Computed values

Experimentally, HfRu (Pm-3m) has a formation enthalpy of -184 kJ/mol (by calorimetry).
Task: estimate the LAK result for B2 HfRu.
Answer: E_form -0.94 eV per atom

Task: estimate the BLYP result for LiTi₂O₄ spinel.
Answer: spin moment per Ti atom 0.00 Bohr magnetons

Q: What does LC-ωPBE give for Mn2Mo3O8 [P63mc] (on the r2SCAN+U structure)?
A: The calculated minimum direct band gap is 8.03 eV.

Task: estimate the revPBE result for C15 GdFe₂.
Answer: volume 16.9 Å^3/atom

Q: What does PBEsol give for Ba2In2Se5 [Pbca]?
A: The calculated E_g is 1.38 eV.

Q: What does vdW-DF3-opt2 give for NaH3Se2O6 [P21/c]?
A: The length of lattice vector a is 5.743 Å, the lattice parameter b is 4.741 Å, the lattice parameter c is 11.594 Å and the β is 118.63 degrees.

Experiment gives Ba3V2O8 (R-3m) a = 5.78, c = 21.34 Å (single crystal, 298 K).
Q: What does revPBE give for palmierite-type Ba₃V₂O₈?
A: The length of lattice vector a is 5.933 Å and the lattice parameter c is 21.593 Å.

Task: estimate the vdW-DF-cx result for orthorhombic La₂ZrS₅ [Pnma].
Answer: E_form -2.14 eV per atom

Q: What does r2SCAN+D4 give for LaCuOTe [P4/nmm]?
A: The E_form is -2.10 eV per atom.

When CoP2 (P21/c) is measured, the band gap is 0.34 eV (powder, temperature dependence of resistivity).
Q: What does CAM-B3LYP give for monoclinic CoP₂ [P2₁/c] (r2SCAN-optimized structure)?
A: The calculated minimum direct band gap is 3.06 eV.

Q: What does PBE0 give for CaWO4 [I41/a] (on the r2SCAN structure)?
A: The calculated E_g is 6.48 eV.

Task: estimate the LDA result for orthorhombic OsB₂.
Answer: elastic modulus C33 832 GPa, elastic modulus C44 214 GPa and elastic modulus C66 206 GPa

As measured, SiSe2 (Ibam) has a formation enthalpy of -180 kJ/mol, or -0.61 eV/atom (298 K, thermochemical tables).
Task: estimate the B3LYP result for orthorhombic SiSe₂ [Ibam] (remark: it relaxed far from the starting structure).
Answer: E_form -0.53 eV per atom

Task: estimate the vdW-DF3-opt2 result for cubic LaTi₂Al₂₀ [Fd-3m].
Answer: longitudinal sound velocity 7.19 km s⁻¹, shear-wave speed 4.37 km s⁻¹ and Debye temperature T_D 556 K

Experimentally, Y2O3 (Ia-3) has a band gap of 5.6 eV (cubic).
Task: estimate the HSE06 result for cubic Y₂O₃.
Answer: calculated minimum direct band gap 5.72 eV

Q: What does PBE0 give for SrAuSi3 [I4mm]?
A: The volume is 19.3 Å^3/atom.

Task: estimate the rVV10 result for monoclinic NbSe₃ [P2₁/m].
Answer: bulk modulus B_0 45 GPa

Q: What does rVV10 give for GdRh2Si2 [I4/mmm]?
A: The longitudinal sound velocity is 5.63 km s⁻¹, the shear-wave speed is 3.23 km s⁻¹ and the Debye temperature T_D is 414 K.

Task: estimate the optB88-vdW result for scheelite-type BaMoO4 [I41/a].
Answer: elastic modulus C33 86.9 GPa, elastic modulus C44 28.8 GPa and elastic modulus C66 35.1 GPa

Q: What does RPBE give for orthorhombic BaTm₂ZnO₅ [Pnma]?
A: The clamped-ion dielectric permittivity ε(∞) is 4.45.

Q: What does r2SCAN give for ZrGeTe4 [Cmc21]?
A: The cohesive energy E_coh is 3.70 eV per atom.

Experimentally, ZnGeAs2 (I-42d) has a Debye temperature of 263 K (from elastic constants).
Task: estimate the HSE06+D3 result for chalcopyrite ZnGeAs2 [I-42d].
Answer: Debye temperature T_D 340 K

As measured, K2WO4 (C2/m) has a formation enthalpy of -1510.3 kJ/mol, or -2.2362 eV/atom.
Q: What does MS2 give for monoclinic K₂WO₄ [C2/m]?
A: The E_form is -2.21 eV per atom.

Q: What does DD-RSH-CAM with spin-orbit coupling give for ZnB12O14(OH)10 [P21/c] (on the r2SCAN+rVV10 structure)?
A: The calculated E_g is 11.09 eV.

Measurements on AgInSe2 (I-42d) find a formation enthalpy of -241.8 kJ/mol.
Q: What does HSE06 give for chalcopyrite AgInSe₂ [I-42d]?
A: The E_form is -0.56 eV per atom.

Q: What does r2SCAN+D4 give for orthorhombic PrPt [Pnma]?
A: The volume is 24.4 Å^3/atom.

Measurements on AsI3 (R-3) find a formation enthalpy of -0.151 eV/atom (D0_5, trigonal, 298 K).
Q: What does r2SCAN-L give for rhombohedral AsI₃ [R-3]?
A: The E_form is -0.21 eV per atom.

When ZrS2 (P-3m1) is measured, the band gap is 1.82 eV.
Task: estimate the r2SCAN+rVV10 with independent particles and HSE06's gap, where absorption reaches 1 per μm result for 1T-ZrS₂ (r2SCAN+rVV10 optimized structure) (remark: by direct transitions alone, 0.83 eV above the indirect gap).
Answer: calculated optical gap 2.50 eV

Q: What does HSE06 with spin-orbit coupling give for hexagonal K₂ReH₉ [P-62m] (r2SCAN-optimized structure)?
A: The calculated E_g is 6.33 eV.

Task: estimate the HSE06 result for Gd₃Ga₅O₁₂ garnet (remark: in its own antiferromagnetic order).
Answer: total magnetic moment per atom 0.00 Bohr magnetons per atom

In the lab, AlSb (F-43m) shows a = 6.136 Å (sphalerite, 298 K).
Task: estimate the PBEsol result for zinc-blende AlSb.
Answer: length of lattice vector a 6.160 Å

Task: estimate the vdW-DF3-opt2 result for MoPt2-type VPt₂.
Answer: spin moment per V atom 0.00 Bohr magnetons